PBE predicts that TiMoCoNi (F-43m) (on the lattice of TiMoCoAl) has a mean nearest-neighbour distance of 2.661 Å and an average of the 8 shortest interatomic distances from the Ni site of 2.661 Å.
LDA predicts that ordered Ba$_{0.5}$Sr$_{0.5}$HfO$_{3}$ (No. 123) has a formation energy from the elements of -3.80 eV atom⁻¹.
PBEsol predicts that hexagonal diamond (C) has an average electron effective mass of 0.37 m0. Measurements on C (diamond, Fd-3m) find an electron mass of 0.386 m_e (single crystal, conductivity, time-resolved cyclotron resonance).
WC gives ordered Sn$_{0.25}$Si$_{0.75}$O$_{2}$ (No. 42) (3 GPa) a cell volume per atom of 19.4 Å³ per atom.
PBEsol predicts that CoS (No. 194) (7.5 GPa) has a cell volume per atom of 11.5 Å³ per atom. Experimentally, CoS (P63/mmc) at ambient pressure has a volume of 12.66 Å³/atom (diffraction).
PBE predicts that CoNiSi$_{2}$ (No. 4) (uniaxially strained by +1% along [001]) has a maximum distance from Ni to its first-shell neighbors of 2.785 Å and an average transverse strain of -0.327 %.
LDA gives HfTi$_{2}$NbN$_{4}$ (No. 10) (remark: doubtful: it includes the strain energy of another functional's geometry) a formation energy from the elements of -1.97 eV atom⁻¹.
revPBE predicts that Sr$_{3}$HfSnO$_{7}$ (No. 107) (+2.25% isotropic strain within the (001) plane) has a computed minimum direct band gap of 3.276 eV.
LDA predicts that ZnLaScO$_{4}$ (No. 107) has a formation energy from the elements of -2.82 eV atom⁻¹.
PBE+U gives K₂CoAlF₇ (Imma, No. 74) a cell volume per atom of 14.2 Å³ per atom.
LDA gives Pb$_{2}$SnTiO$_{6}$ (No. 160) a computed minimum direct band gap of 2.648 eV.
PBE predicts that Na$_{4}$TeO$_{5}$ (No. 2) (4 GPa) has an a of 5.665 Å, a lattice parameter b of 5.672 Å, a length of lattice vector c of 8.487 Å, a density of 4.128 g/cm³, a mean nearest-neighbour distance of 2.090 Å and a shortest O–neighbor distance in the first coordination shell of 1.915 Å. In experiments on Na4TeO5 (P-1), a = 5.563, b = 5.714, c = 8.462 Å (on the paper's own axes).
GW (G₀W₀@PBE) predicts that KCl has a computed bandgap energy of 8.11 eV. In experiments on it, the optical gap is 7.8 eV (lowest absorption peak).
PET-MAD-S 1.6 (machine-learned potential) predicts that MgZn$_{2}$O$_{3}$ (No. 36) (-1.5% isotropic strain within the (001) plane) has a cell volume per atom of 11.6 Å³ per atom.
HSE06@PBE gives In$_{5}$BN$_{6}$ (No. 157) a computed minimum direct band gap of 1.172 eV.
PET-OMat-S (machine-learned potential) gives ordered AlP$_{0.25}$As$_{0.75}$ (No. 121) an arithmetic mean of the Voigt and Reuss shear moduli of 41.11 GPa, an aggregate Young's modulus Y (VRH) of 103.3 GPa, a C11 of 108.6 GPa, a C12 of 51.96 GPa, a C13 of 51.98 GPa and a C33 of 108.2 GPa.
PBEsol gives PdTe2 (P-3m1) (+3.6% biaxial strain in the (0001) plane) a DOS within ~0.2 eV of E$_{F}$ of 0.488 states/eV per atom, a Fermi velocity averaged over the Fermi surface of 6.327 10⁵ m/s, a strain energy per atom of 22.43 meV/atom and a mean in-plane stress σ$_{∥}$ (positive = tensile) of 4.072 GPa.
PBE+D3(BJ) gives SnPtSe4 (P-3m1) a polarization-averaged intraband plasma energy of 1.611 eV, an intraband plasma frequency ω$_{p}$ (E ∥ ab) of 1.564 eV, a ħω_p,c of 1.701 eV, an orientationally averaged ρλ figure of merit of 85.65 10⁻¹⁶ Ω m², an in-plane ρ$_{0}$ × λ (⊥ c) of 92.23 10⁻¹⁶ Ω m² and a ρλ figure of merit for c-axis transport of 74.96 10⁻¹⁶ Ω m².
PBEsol gives C15 ZrFe2 (Fd-3m) an a of 6.918 Å, a density of 8.141 g/cm³ and a mean nearest-neighbour distance of 2.587 Å. Experimentally, it has a = 7.04 Å (MgCu2 type (C15)) and a density of 7614 kg/m³ (C15 Laves, polycrystal, theoretical density from lattice constant, XRD).
PBE+U gives Hg$_{2}$CrOF$_{5}$ (No. 144) an a of 5.731 Å and a length of lattice vector c of 14.35 Å.
PBE predicts that ScGaO$_{3}$ (No. 62) has a computed minimum direct band gap of 4.027 eV.
r2SCAN gives Co$_{3}$Ni$_{4}$Si$_{4}$ (No. 156) (at the lattice parameters of Co$_{3}$Ni$_{4}$Ge$_{4}$) a computed bandgap energy of 0.00 eV.
LDA predicts that SnZnTe2 (P-4m2) (remark: without LO-TO splitting) has a highest-frequency Γ mode without LO–TO splitting of 167 cm⁻¹.
LDA predicts that CdGeSb2Se5 (P3m1) (-1% biaxial strain in the (0001) plane) has a computed minimum direct band gap of 0.195 eV.